First-principles data

crystal; space group; case; functional; remark; result; lab value
Rb2PdPtO4; C2; C2 order; WC; -; mean density of states in a window of roughly ±0.4 eV centred on E_F 0.610 states/eV per atom; -
Sr₄CuAg₃Zn₂; Cm, #8; -; PBEsol; -; cell volume per atom 25.5 Å3/atom; -
Sr₄HgPb₂; R3̄m, #166; -; r²SCAN; -; K_0 28 GPa; -
zinc oxide (ZnO); P3m1, #156; -; PBEsol; -; m_e* 0.12 m_0; ZnO (P63mc): electron mass = 0.28 m_e (density-of-states)
CaZn₂Bi₂; P3̄m1, #164; -; WC; -; calculated band gap E_g 0.00 eV; -
stannite Cu2ZnSiS4; I-42m; -0.8% biaxial strain in the (110) plane; r²SCAN; -; "median optical transition energy 6.078 eV; E_strained − E_unstrained 1.260 meV per atom; average in-plane stress (tensile positive) -1.285 GPa"; -
Cd₃Mg₂Se₄Te; Imm2, #44; -; evGW0@PBEsol; -; calculated band gap E_g 1.72 eV; -
C6H11NO2; Pna21; at 4 GPa; HSE06+D3; doubtful: the cell isn't fully relaxed; "calculated minimum direct energy gap 6.475 eV; directionally averaged hole effective mass (harmonic mean) 1.664 m_0"; -
Sn₃S; Pmm2, #25; +2% biaxial strain in the (001) plane; vdW-DF-cx; doubtful: the k-mesh, or the interpolation on it, may be too coarse; "mean density of states in a window of roughly ±0.2 eV centred on E_F 0.420 states/eV per atom; average electron speed at the Fermi level 7.309 10⁵ m/s"; -
MoPt₄; I4/m, #87; +2.4% biaxial strain in the (001) plane; r²SCAN; -; cell volume per atom 15.5 Å3/atom; -
dicobalt boride (Co₂B); I4/mcm, #140; -1% uniaxial strain along [110]; optB86b-vdW; -; "mean density of states in a window of roughly ±0.2 eV centred on E_F 1.044 states/eV per atom; DOS spin polarization near E_F -49.02 %; maximum site-projected spin moment 0.902 μ_B"; unstrained Co2B (tetragonal I4/mcm): ordered moment = 0.76 μB (for Co, magnetization)
tetragonal scheelite bismuth vanadate; I4₁/a, #88; -; MS-PBEl; -; "optical absorption threshold at 10 per micron 2.445 eV; 589 nm reflectivity 25.90 %; n(589 nm) 3.073; extinction coefficient k at 589 nm 0.001; n(193 nm) 2.436; extinction coefficient k at 193 nm 2.028"; BiVO4 (phase not stated): refractive index = 2.45 (at 670 nm, mean index)